Calculated properties

| crystal | symmetry | system | functional | remark | result | measured |
|---|---|---|---|---|---|---|
| La4AsTe3 | Cmmm | - | MN15-L | - | density of states within about 0.2 eV of the Fermi level 0.479 states/eV per atom | - |
| Ga7N2P5 | I-4m2 | +2.25% uniaxial strain along [001] | DFT (r2SCAN) | - | volume 17.6 Å³ per atom | - |
| wurtzite-stannite copper zinc silicon sulfide | - | +1.5% strain applied along the [001] axis | DD-r2SCANH | - | onset of strong absorption (10 per μm) 4.032 eV; reflectance at 589 nm 19.53 %; refractive index at 589 nm 2.584; extinction coefficient at 589 nm 0.000; refractive index at 193 nm 2.751; extinction coefficient at 193 nm 1.140 | - |
| Sc₃Cu₃SeS₅ | P31m | - | DFT (r2SCAN) | - | formation energy -1.48 eV per atom | - |
| molybdenum phosphide | P6₃/mmc | - | DFT (r2SCAN) | - | lattice constant a 3.230 Å; lattice constant c 6.399 Å; density 7.290 g/cm³; mean distance to the nearest neighbour 2.457 Å; shortest distance from Mo to its first shell of neighbours 2.457 Å; longest distance from Mo to its first shell of neighbours 2.457 Å | MoP (P-6m2): density 7.271 g/cm³ (X-ray) |
| Pb₂SnCdTe₄ | R-3m | - | MS2 | - | calculated band gap 0.21 eV | - |
| Sr₂Sc₂Se₅ | Ima2 | - | PET-OMAD-S (machine-learned potential) | - | lowest optical phonon at the zone centre (negative if imaginary) 43.89 cm⁻¹ | - |
| copper indium diselenide | R-3m | - | mBEEF | - | formation energy -0.23 eV per atom | CuInSe2 (I-42d): formation enthalpy -200 kJ/mol |
| Zn2SnSSe2 | Imm2 | - | optB88-vdW | - | volume 21.3 Å³ per atom | - |
| CaN6 | P21/m | - | PBEsol+D3 | doubtful | hole mass (harmonic mean over directions) 7.369 m_e | - |
| bismuth selenoiodide | P2₁/m | +1% biaxial strain in (100), no Poisson relaxation | rev-vdW-DF2 | - | calculated smallest direct gap 1.366 eV | BiSeI (Pnma): smallest direct gap 1.39 eV (film, room-temperature photoluminescence peak) |
| YGaCl6 | R-3 | on the lattice of BiGaCl6 | optB88-vdW | - | electron effective mass 0.90 electron masses | - |
| Ba2Ge2AsP3 | C2 | -1.6% uniaxial strain along [001] | PET-OMat-S (machine-learned potential) | - | volume 27.1 Å³ per atom | - |
| strontium nitride | C2/m | - | hybrid DFT (HSE06) | - | calculated smallest direct gap 1.714 eV | - |
| Sc₄RhCo₂Hg | R-3m | - | DFT (PBEsol) | - | lattice constant a 4.531 Å; lattice constant c 22.46 Å; density 7.501 g/cm³; mean distance to the nearest neighbour 2.680 Å; shortest distance from Hg to its first shell of neighbours 2.833 Å; longest distance from Hg to its first shell of neighbours 3.247 Å | - |
| ZnSe | I4/m | - | hybrid DFT (HSE06) | - | calculated smallest direct gap 2.379 eV | ZnSe (zincblende, F-43m): band gap 2.67 eV |
| cadmium(II) fluoride | Pnma | same cell size and shape as CaF₂ | DFT (PBEsol) | - | bulk modulus 80 GPa | unstrained CdF2 (Fm-3m): bulk modulus 105.4 GPa (adiabatic) |
| Sr2Ti2O5 | P4/mmm | - | DFT (PBEsol) | - | formation energy -3.01 eV per atom | - |
| KBa₂O₆Br | Fm-3m | - | PBE0 | - | calculated smallest direct gap 4.087 eV | - |
| HfSn₂TiS₈ | C2/m | - | rMS-RPBEl | - | volume 23.6 Å³ per atom | - |
| Hf₃SnSe₇Te | P3m1 | +0.8% equibiaxial strain in (0001) | r2SCAN+rVV10 | - | energy relative to the unstrained cell 1.361 meV/atom; mean in-plane stress, positive in tension 1.024 GPa | - |
| Ta₂Pb | I4/mmm | - | AM05 | - | density of states within about 0.2 eV of the Fermi level 0.428 states/eV per atom; mean Fermi velocity 5.309 10⁵ m/s | - |
| calcium orthostannate | Pbam | +1.5% equibiaxial strain in (010) | DFT (r2SCAN) | - | energy relative to the unstrained cell 3.892 meV/atom; mean in-plane stress, positive in tension 3.301 GPa | - |
| SrVMnP₂ | I-4m2 | - | rVV10 | doubtful | density of states within about 0.2 eV of the Fermi level 0.585 states/eV per atom; spin polarisation near the Fermi level -35.40 %; shear modulus (Hill average) 32.31 GPa; Young's modulus (Hill average) 83.03 GPa; elastic constant C11 95.20 GPa; elastic constant C12 47.78 GPa | - |